Crystal, Space group, Theory, Result, experimental value
MoPt2-type VPt₂, -, DFT (LDA), mean atomic volume 14 Å3/atom, volume 14.39 Å³/atom (diffraction)
trigonal Se, P3₂21, PBE+D3(BJ), D_calc 5.417 g/cm³; mean distance to the closest neighbouring atom 2.445 Å; lattice parameter a 4.042 Å; c-axis lattice parameter 5.133 Å; minimum distance from Se to any other atom 2.445 Å, "density 4.81 g/cm³ (hexagonal chains, 298 K), a = 4.35, c = 4.96 Å (A8)"